## CoAg3Cu2Sn6 (space group P-3m1)
DFT (PBE) results
remark: doubtful: it includes the strain energy of another functional's geometry
ΔE$_f$: 0.04 eV per atom

## Nb$_3$VCN$_3$ (space group Pmm2, No. 25), -2% uniaxial strain parallel to [010]
PET-OMAD-S (machine-learned potential) results
E$_{strain}$: 7.324 meV per atom
tension-positive uniaxial stress: -11.98 GPa

## SnSiGe2O8 (space group P-1), +1% biaxial strain in the (001) plane
DFT (PBEsol) results
cell volume per atom: 10.1 A^3/atom

## orthorhombic nickel germanide (space group Pnma, No. 62)
DFT (PBE) results
unit cell dimension a: 5.398 Å
b lattice parameter: 3.484 Å
lattice parameter c: 5.845 Å
theoretical density: 7.935 g/cm3
mean NN distance: 2.355 Å
shortest Ge–neighbor distance in the first coordination shell: 2.355 Å
lab value: a = 5.4, b = 3.45, c = 5.85 Å (powder, X-ray diffraction, on the paper's own axes)